Calculated properties

Compound & Symmetry & Case & Method & Remark & Result & experimental value \\
\hline
Sc5CO5 & C2/m & - & HSE06 & - & theoretical bandgap 0.00 eV & - \\
Ga$_6$Sr & P4/nbm & - & HISS & - & theoretical bandgap 0.00 eV & - \\
Hf$_2$S$_4$Se$_2$Zr & P1 & Sc$_{Zr}$, 1 in 4 & r2SCAN+D3(BJ) & - & unit-cell parameter a 3.681 angstrom; lattice constant b 5.927 angstrom; lattice parameter c 9.732 angstrom; avg. dopant–NN distance (6 neighbors) 2.610 angstrom; relative change in volume per atom -1.310 % & - \\
S$_2$Sc$_6$Se & C2/m & - & PET-MAD-S 1.6 (machine-learned potential) & - & bulk elastic modulus 77 GPa & - \\
NbRu$_4$Y$_3$ & P4/mmm & (110) slab, 4.6 Å film & r²SCAN & - & surface energy γ 1.49 J m-2 & - \\
Sb$_2$SeTe$_2$ & C2/m & - & r2SCAN+D3(BJ) & doubtful: the gap is so narrow that the bands may be inverted & directionally averaged hole effective mass (harmonic mean) 0.106 m_e & - \\
ScIrBi & F-43m & (110) surface, 11.3 Å film & vdW-DF3-opt1 & - & theoretical bandgap 0.00 eV & - \\
potassium pentavanadate (K$_3$V$_5$O$_{14}$) & P31m & P$_{O}$ (site 1 of 4), 1 in 28 & PBEsol & - & total magnetic moment per cell 1 μ_B; largest local magnetic moment (spin contribution) 0.408 μ_B & - \\
Nb4NiP & P4/mcc & (101) surface, 7.7 Å film & HISS & doubtful: it includes the strain energy of another functional's geometry & surface energy γ 2.57 J m-2 & - \\
In$_2$Zn$_4$Zr$_3$ & C2/m & (010) slab, 4.4 Å film & HSE06 & - & theoretical bandgap 0.00 eV & - \\
Ni$_7$Si & Fm-3m & neutral V$_{Si}$, 32-atom cell & r²SCAN & doubtful & total magnetic moment per cell 16.21 μ_B & - \\
AgInGeS4 & I-4 & P substituting for S, 1 in 20 & r2SCAN+D3(BJ)-ATM & - & theoretical largest gap near E$_F$ 0.936 eV; theoretical HOMO-LUMO gap 0.936 eV & - \\
Ag$_2$O$_4$SiZn & Pc & As$_{O}$ (site 1 of 4), 1 in 16 & HSE06 & - & theoretical largest gap near E$_F$ 0.877 eV; theoretical HOMO-LUMO gap 0.877 eV; total magnetic moment per cell 1 μ_B; largest local magnetic moment (spin contribution) 0.253 μ_B & - \\
Ga7AsSb6 & Imm2 & - & r²SCAN & - & unit-cell parameter a 4.296 angstrom; lattice constant b 30.02 angstrom; lattice parameter c 6.057 angstrom & - \\
Au$_7$Ca$_3$Pd$_2$ & C2/m & Sr$_{Ca}$ (20-fold site), 1 in 9 & vdW-DF-C09 & doubtful: it includes the strain energy of another functional's geometry & substitutional energy -0.36 eV & - \\
Mo$_5$TaTiW & P4$_2$/mmc & - & EAM (force field) & - & C$_{44}$ 111.0 GPa; maximum zone-centre vibrational frequency of the computational cell 304.4 cm^-1; formation energy referenced to the P42/mmc phases of TaW$_2$Mo$_5$ and TaTi$_2$Mo$_5$ 7.354 meV/atom; isotropic Poisson ratio (VRH) 0.308; v$_L$ (polycrystal) 5.809 km s⁻¹; shear sound speed (polycrystalline) 3.057 km s⁻¹ & - \\
Bi$_3$SbY$_4$ & P2/c & Te$_{Bi}$ (site 3 of 3), 16.7% Te & HSE12s & - & mean density of states in a window of roughly ±0.4 eV centred on E$_F$ 0.175 states/eV per atom & - \\
zincblende aluminum phosphide & F-43m & - & B3LYP+SOC & - & theoretical bandgap 2.97 eV & band gap = 2.45 eV (300 K, indirect absorption edge) \\
GeNdSc & I4/mmm & - & SevenNet-0 (machine-learned potential) & - & ΔE$_f$ -0.75 eV atom⁻¹ & - \\
MnRhP & Pnma & (001) surface, 10.5 Å film & PBEsol & - & surface energy γ 1.90 J m-2 & - \\
Bi$_2$O$_9$Si$_3$ & P6$_3$/m & Fe$_{Si}$, 1 in 6 & GW (G₀W₀@r2SCAN) & doubtful & theoretical largest gap near E$_F$ 2.378 eV & - \\
Cu$_5$Ta & P4/mmm & (101) slab, 7.8 Å film & HSE06 & - & WF 4.39 eV & - \\
Ag$_3$Pt & C2/m & (010) slab, 8.5 Å film & HSE06 & - & WF 4.41 eV & - \\
Cd$_3$SeTe$_4$Zn$_2$ & Imm2 & (010) slab, 8.8 Å film & r²SCAN & - & surface energy γ 0.29 J m-2 & - \\
SiGe & P-4m2 & C substituting for Ge (next to 2 Ge and 2 Si), 1 in 32 & r²SCAN & - & substitutional energy 1.71 eV & - \\
Ba$_4$O$_3$S & Cmce & - & SevenNet-l3i5 (machine-learned potential) & - & Voigt–Reuss–Hill shear modulus 20.88 GPa; E$_{Hill}$ 55.07 GPa; maximum zone-centre vibrational frequency of the computational cell 349.3 cm^-1; formation energy referenced to the P63/mmc phases of BaO and BaS 97.45 meV/atom; isotropic Poisson ratio (VRH) 0.319; v$_L$ (polycrystal) 3.857 km s⁻¹ & - \\
Nb$_4$Ru$_5$Zn & P4/mmm & (101) slab, 12.3 Å film & LDA & - & theoretical bandgap 0.00 eV & - \\
Au$_5$Ta & C2/m & (100) slab, 17.9 Å film & EAM (force field) & - & surface energy γ 0.72 J m-2 & - \\
ScZr4In & Cmmm & - & r2SCAN+SOC & - & mean density of states in a window of roughly ±0.2 eV centred on E$_F$ 1.041 states/eV per atom & - \\
NbW & Fd-3m & - & HLE17 & - & mean density of states in a window of roughly ±0.2 eV centred on E$_F$ 0.616 states/eV per atom; avg. Fermi velocity v$_F$ 7.970 10⁵ m/s & - \\
Nb$_2$Ru & - & film with its surfaces parallel to the (001) planes, about 10 Å thick, with Ta for the outermost Nb & HISS & - & mean density of states in a window of roughly ±0.2 eV centred on E$_F$ 1.131 states/eV per atom & - \\
wurtzite magnesium telluride & - & Re$_{Mg}$, 1 in 24 & LDA & doubtful: it includes the strain energy of another functional's geometry & substitutional energy 6.63 eV & - \\